Simulation summary

Q: What does DFT-r2SCAN give for Sn4Zr6Y (space group R-3m) (remark: metallic, and in good metals electrons carry most of the heat)?
A: The bulk/shear modulus ratio is 3.15, the longitudinal speed of sound is 4.41 km/s, the transverse wave speed c_T is 2.08 km/s, the mean sound velocity v_m is 2.34 km/s, the Debye temperature is 244 K and the κ_min is 0.58 W/(m K).

Task: estimate the r2SCAN+rVV10 result for C4H4N6O2 (space group P21/c).
Answer: average net Bader charge per C atom 1.38 e, average net Bader charge per H atom 0.51 e, average net Bader charge per O atom -1.25 e and average net Bader charge per N atom -0.84 e

Task: estimate the DFT-r2SCAN result for Na3ScF6 (space group P21/c).
Answer: G-modulus 25.7 GPa, Young's modulus E 65.6 GPa, Poisson's ratio σ 0.28, mass density 2.94 g/cm³, K 48.4 GPa and universal anisotropy factor A_U 0.19
Experimentally, Na3ScF6 (P21/c) has a density of 2.87 g/cm³ (β, X-ray density, X-ray diffraction) and a bulk modulus of 46 GPa (single crystal, high-pressure single-crystal X-ray diffraction).

Q: What does DFT-r2SCAN give for In3Au7 (space group P-1)?
A: The partial DOS of Au 5d states at E_F per eV and Au atom is 0.082, the partial DOS of In 5s states at E_F per eV and In atom is 0.13 and the partial DOS of In 5p states at E_F per eV and In atom is 0.36.

Task: estimate the DFT-r2SCAN result for Ni4CaC (space group P6/mmm).
Answer: net spin moment 0.0 μ_B/atom

Q: What does DFT-r2SCAN give for AlLi3Sb2 (space group Ibam)?
A: The energy separation between the two highest valence bands is 0.16 eV.

Task: estimate the DFT-r2SCAN result for Rh4PrB4 (space group P42/nmc).
Answer: CIELAB lightness L* 77, redness (a*) 2, CIELAB yellow-blue coordinate b* -2 and CIE 1976 a,b chroma 3

Q: What does DFT-r2SCAN give for InPt6Fe (space group P4/mmm)?
A: The net spin moment is 0.0 μ_B/atom.

Task: estimate the r2SCAN+U+rVV10 result for Rb2GaTiBr6 (space group P21/c).
Answer: theoretical VBM–CBM gap 1.7 eV

Q: What does DFT-HSE06 give for AlGaMnO4 (space group Cmcm)?
A: The theoretical minimum direct energy gap is 2.83 eV.

Task: estimate the DFT-r2SCAN result for Nb3Sr2RbO10 (space group P4/mmm).
Answer: G-modulus 32.8 GPa, Young's modulus E 88.7 GPa, Poisson's ratio σ 0.35, mass density 4.93 g/cm³, K 91.7 GPa and universal anisotropy factor A_U 16

Q: What does DFT-r2SCAN give for LiAcPt2Sn2 (space group P-3m1)?
A: The unscreened Drude plasma energy is 4.95 eV, the unscreened plasma energy (minimum over polarisation directions) is 2.62 eV, the lowest plasmon energy is 12.49 eV, the localised surface plasmon Q factor (−ε_1/ε_2) for 633 nm light is 0.53, the solar energy absorption of an opaque layer is 42 % and the luminous transmittance of a 10 nm thick film is 43 %.